First-principles data

Compound	Symmetry	Case	Theory	Remark	ΔEf [eV per atom]	observed
Fe₃Mg₂P	R3̄m	-	PET-OMat-S (machine-learned potential)	not the ground state	-0.2	-
AlCuNi₂	I4/mmm	-	HSE06	doubtful: it includes the strain energy of another functional's geometry	-0.4	AlCuNi2 (alloy, Pm-3m): formation enthalpy -155.6 kJ/mol (high-temperature direct reaction calorimetry)
TaNbMo2As8	Pm	-	MACE-MPA-0 (machine-learned potential)	-	-0.4	-
CoTeS	P3m1	ultrathin sheet, layer count 1	r2SCAN+rVV10	-	-0.2	-
rutile MoO₂	P4₂/mnm	-	HSE06	doubtful: it includes the strain energy of another functional's geometry	-1.8	formation enthalpy -130 kcal/mol (tetragonal, TiO2 type, 298 K)
LuLaO₃	C2/m	-	PBEsol	-	-3.5	-
TaCs₃O₄	I4̄2m	-	r2SCAN	-	-2.4	-
SnVS₄	P2₁/c	-	OFR2	doubtful: it includes the strain energy of another functional's geometry	-0.6	-
CaMgTi4O8	Amm2	-	r2SCAN	-	-3.1	-
ordered inverse spinel TiMg₂O₄	-	-	HSE06	-	-3.1	TiMg2O4 (Fd-3m): formation enthalpy -2164 kJ/mol (298 K)
Sb₂AsSe₂	C2/m	-	r2SCAN+D3(BJ)	-	-0.2	-
CsAuZnSe2	Cmme	-	r2SCAN+D4	-	-0.9	-
Ni10Al2SeS3	Amm2	-	r2SCAN+rVV10	-	-0.5	-
ScRhCuSi2	I-4m2	-	AM05	doubtful: it includes the strain energy of another functional's geometry	-0.8	-
Al₂ZnPtCa	I4mm	-	r2SCAN	-	-0.7	-
TiZr₂Hf₄N₇	R3m	-	SCAN	-	-2.0	-
SnAg₂CaGe	Cmcm	-	AM05	doubtful: it includes the strain energy of another functional's geometry	-0.3	-
Ni2CuSn	Pmmm	-	LDA	doubtful: it includes the strain energy of another functional's geometry	-0.1	-
Ag₂SrGeSi	I4mm	-	PBEsol	-	-0.4	-
ScAlO3	P21/m	-	PBEsol	-	-3.3	-
MoScC₂	P6₃/mmc	-	r2SCAN	-	-0.5	-
CuGeAsS	R3m	-	r2SCAN	-	-0.3	-
BiAg₃O₄	P4̄3n	-	MACE-MPA-0 (machine-learned potential)	-	-0.5	-
Mg2Ge2PAs3	C2	-	HSE06	-	-0.4	-